Calculated properties

Sc₇MoB₂₄O₄₈ (space group P1, triclinic) was studied in HSE06 hybrid DFT, where its computed band gap equals 4.06 eV. Within r²SCAN+U, CoHF₃ (space group P2₁/c, monoclinic) is found to have a formation energy of -2.05 eV per atom. Ba₈Pt₇ZrTe₈O₄₈ (space group P312, trigonal) was studied in r²SCANh, where its computed band gap with spin-orbit coupling equals 3.47 eV, its density equals 6.49 g/cm³ and its energy above competing phases equals -1 meV/atom. Within r²SCAN+rVV10, As₃TeSe₆ (space group P2₁/m, monoclinic) is found to have a density of 5.39 g/cm³, an energy above competing phases of 80 meV/atom, a cohesive energy of 2.82 eV/atom and a states at Fermi level of 0.16 per eV per atom. RbAg₁₅Ga₁₆Se₂₄S₈ (space group P1, triclinic) was studied in HSE06 hybrid DFT, where its computed band gap equals 1.63 eV. The (010) surface of ZnAl₂GeN₄ (space group Pmn2₁, orthorhombic) was studied in r²SCAN+rVV10 (remark: about 0.6 eV less on a face of like energy), where its semilocal ionisation energy equals 6.44 eV and its semilocal electron affinity equals 2.90 eV. Zn₂SnGeAs₄ (space group I-4, tetragonal) was studied in r²SCAN+rVV10, where its computed band gap equals 0.53 eV. BiZrO₄ (space group P2/c, monoclinic) was studied in r2SCAN meta-GGA, where its computed band gap equals 0.21 eV. Within G0W0 from r²SCAN (with r²SCAN's spin-orbit coupling added), LiPbI₃ (lithium lead triiodide) (space group R-3, rhombohedral) is found to have a computed least direct gap by G0W0 with spin-orbit coupling of 3.50 eV and a computed excess of the least direct gap over the band gap by G0W0 with spin-orbit coupling of 0.10 eV. Within r²SCAN+rVV10, Ge₂As₂Te₅ (space group P-3m1, trigonal) is found to have a density of 6.31 g/cm³, an energy above competing phases of 30 meV/atom and a cohesive energy of 2.98 eV/atom. As measured, it has a density of 6.3 g/cm³ (trigonal, X-ray density). MgAl₂C₂ (space group P-3m1, trigonal) was studied in r2SCAN meta-GGA, where its volume equals 11.0 Å³ per atom. Within r2SCAN meta-GGA, Ca₂In (space group P6₃/mmc, hexagonal) is found to have a volume of 31.7 Å³ per atom. When Ca2In (Pnma) is measured, the volume is 32.53 Å³/atom (diffraction).